LDA run on orthorhombic SnSO (Imma, No. 74) (remark: doubtful: it includes the strain energy of another functional's geometry) finished: enthalpy of mixing ΔH_mix from the Fd-3m end members SnS2 and SnO2 = 17.52 meV per atom
LDA run on trigonal Zn3Cd3SSe5 (P3m1, No. 156), neutral cadmium vacancy (site 3 of 3), 36 atoms per supercell (remark: doubtful: the moment doesn't fit the electron count, so bands are partly filled on this k-mesh) finished: total spin magnetic moment of the cell = 0.751 μB, maximum spin magnetic moment on a single atom = 0.066 μB
HSE06 run on tetragonal IrFe4 (I4/m, No. 87), (110) face, film 4.6 angstroms in thickness finished: net spin moment = 2.8 μB per atom
OFR2 run on tetragonal SiS2 (I-42d) finished: median energy of optical excitations = 6.382 eV
SevenNet-l3i5 (machine-learned potential) run on monoclinic SnAgGe2Te4 (P2/m, No. 10) finished: volume = 28 Å3/atom
PBEsol+D3(BJ) run on Na5HCl4 (I4/mmm) finished: computed width of the largest electronic gap close to EF = 3.569 eV, computed energy gap between occupied and unoccupied states = 3.569 eV
MACE-MPA-0 (machine-learned potential) run on hexagonal niobium disilicide finished: enthalpy of formation = -0.6 eV/atom; vs experiment: formation enthalpy -138 kJ/mol (298 K)
r2SCAN run on BaPt2P (I41/amd), Se substituting for P, 1 in 8 finished: ΔE_sub = 0.1 eV
LDA run on hexagonal Zn3Zr (P6_3/mmc, No. 194) (remark: doubtful: it includes the strain energy of another functional's geometry) finished: enthalpy of formation = -0.3 eV/atom
r2SCAN+D3(BJ) run on InGa3Se3S (Pm), sheet, 1 layer finished: energy of cleavage = 0.3 J/m^2
r2SCAN+SOC run on tetragonal Ru2LaGeSi (I4mm, No. 107), (100) face, film 4.2 angstroms in thickness finished: N(E) within ~0.2 eV of EF = 0.780 states/eV per atom
PBEsol run on hexagonal ZnCuBa2 (P6_3/mmc, No. 194), substitutional iron on the copper site, 1 in every 8 substituted finished: N(E) within ~0.4 eV of EF = 0.883 states/eV per atom, maximum spin magnetic moment on a single atom = 2.295 μB
HISS run on tetragonal InPd2Ti2 (P4/mbm, No. 127), (100) face, film 11.0 angstroms in thickness finished: N(E) within ~0.2 eV of EF = 0.501 states/eV per atom
r2SCAN run on ZrCuSiAs-type ZnLaAsO, substitutional cadmium on the zinc site, 1 in every 8 substituted finished: computed width of the largest electronic gap close to EF = 0.970 eV, computed energy gap between occupied and unoccupied states = 0.970 eV; vs experiment: undoped ZnLaAsO (tetragonal ZrCuSiAs-type, P4/nmm): band gap 1.5 eV (quoted from earlier work)
r2SCAN run on tetragonal spinel GeCu2O4, substitutional chlorine on the oxygen site, 1 in every 16 substituted finished: a-axis length = 5.642 angstrom, lattice parameter c = 10.14 angstrom, average distance from the impurity site to the 3 nearest atoms = 2.284 angstrom, atomic volume change ΔΩ/Ω0 = 6.251 %
r2SCAN run on WTi3O8 (C2/m) finished: N(E) within ~0.4 eV of EF = 0.405 states/eV per atom, spin polarization near the Fermi level = 53.48 %, maximum spin magnetic moment on a single atom = 0.541 μB
HSE06 run on K2LiSb (Cmcm), Co substituting for Li, 1 in 8 finished: ΔE_sub = 0.6 eV
PBEsol run on cubic ordered TaW0.5Mo0.5 (Fm-3m, No. 225), neutral tungsten vacancy, 32 atoms per supercell finished: N(E) within ~0.4 eV of EF = 0.765 states/eV per atom
MACE-MPA-0 (machine-learned potential) run on triclinic SrGe2O5 (P-1, No. 2) finished: Voigt–Reuss–Hill shear modulus = 40.03 GPa, E_VRH = 107.9 GPa, maximum phonon frequency at Γ (simulation cell) = 774.3 1/cm, Poisson's ratio (Voigt–Reuss–Hill average) = 0.348, longitudinal wave velocity of the polycrystalline aggregate = 5.747 km s⁻¹, aggregate shear-wave velocity VS = 2.777 km s⁻¹
r2SCAN run on HfNb3Rh12 (Im-3m) finished: density = 12.03 g/cm3, mean distance to the closest neighbouring atom = 2.725 angstrom, a-axis length = 7.759 angstrom, average bond length from Nb to its 12 closest atoms = 2.736 angstrom, average bond length from Hf to its 12 closest atoms = 2.764 angstrom
HSE06+SOC run on wurtzite magnesium selenide, substitutional iodine on the selenium site, 1 in every 36 substituted finished: computed width of the largest electronic gap close to EF = 3.284 eV; vs experiment: undoped MgSe (zinc blende, F-43m): band gap 4.05 eV (300 K)
SG4 run on monoclinic ZrLa2CaO6 (P2_1/c, No. 14), (010) face, film 12.0 angstroms in thickness finished: electron affinity = 1.7 eV
PBEsol run on rhombohedral PtY2Te (R-3m, No. 166) finished: Debye temperature (elastic) = 221.5 K
PET-MAD-S 1.6 (machine-learned potential) run on hexagonal GaY6As2 (P-62m, No. 189), (10-10) face, film 6.8 angstroms in thickness finished: specific surface energy = 0.9 J/m^2
MACE-MPA-0 (machine-learned potential) run on tetragonal Fe3MnGd4Si4 (I-42m, No. 121) finished: aggregate shear-wave velocity VS = 2.564 km s⁻¹, Debye temperature (elastic) = 322.8 K
PBEsol run on orthorhombic Au2Ni5Ir (Immm, No. 71) finished: computed bandgap energy = 0.0 eV
r2SCAN+rVV10 run on monoclinic Ni5O8 (C2/m, No. 12) (remark: not the ground state; doubtful: it includes the strain energy of another functional's geometry) finished: enthalpy of formation = -1.1 eV/atom
HISS run on hexagonal AlTa2TiC2 (P6_3/mmc, No. 194) finished: N(E) within ~0.4 eV of EF = 0.224 states/eV per atom
rVV10 run on monoclinic TiZr2Se3Te3 (Cm, No. 8), ultrathin sheet, 1-layer-thick film finished: N(E) within ~0.2 eV of EF = 0.299 states/eV per atom
vdW-DF3-opt2 run on Pt4B (R-3m), (0001) surface, 10.5 Å film (remark: doubtful: it includes the strain energy of another functional's geometry) finished: specific surface energy = 1.6 J/m^2
r2SCAN run on monoclinic Al12Mo3Ti (Cm, No. 8), substitutional tungsten on the molybdenum site (site 1 of 3), 1 in every 6 substituted finished: ΔE_sub = 0.6 eV
r2SCAN run on LiLa2FeO6 (R-3), Rh substituting for Fe, 1 in 4 (remark: not the ground state) finished: total spin magnetic moment of the cell = 11 μB, maximum spin magnetic moment on a single atom = 2.457 μB